Calculated properties

r2SCAN meta-GGA gives CrRu2 (space group C2/m) (+1.2% biaxial strain in the (001) plane) an average volume per atom of 13.1 Å^3/atom.

r2SCAN meta-GGA gives Fe5Ir (space group Cmmm) an average volume per atom of 12.3 Å^3/atom.

rVV10 predicts that NiTa2Cl12 (space group P-1) (-2.4% uniaxial strain along [100]) has an average volume per atom of 23.4 Å^3/atom.

r2SCAN meta-GGA predicts that ZrNi2Si2 (space group I4/mmm, No. 139) (biaxially strained by -1% in the (001) plane) has an average volume per atom of 13.4 Å^3/atom. Experiment gives unstrained ZrNi2Si2 (I4/mmm) a volume of 13.61 Å³/atom (diffraction).

MACE-MPA-0 (machine-learned potential) predicts that BaAuAg (space group C2/m, No. 12) (under uniaxial strain of -1.5% in the [100] direction) has an average volume per atom of 29.8 Å^3/atom.

PET-OMat-S (machine-learned potential) predicts that Ti4Ir3 (space group R-3, No. 148) has an average volume per atom of 15.1 Å^3/atom.

optPBE-vdW gives Ga3Al3As2Sb4 (space group P3m1, No. 156) an average volume per atom of 28.4 Å^3/atom.

rev-vdW-DF2 predicts that Bi3GaS3Te3 (space group Pm, No. 6) (biaxially strained by +2.4% in the (001) plane) has an average volume per atom of 30.0 Å^3/atom.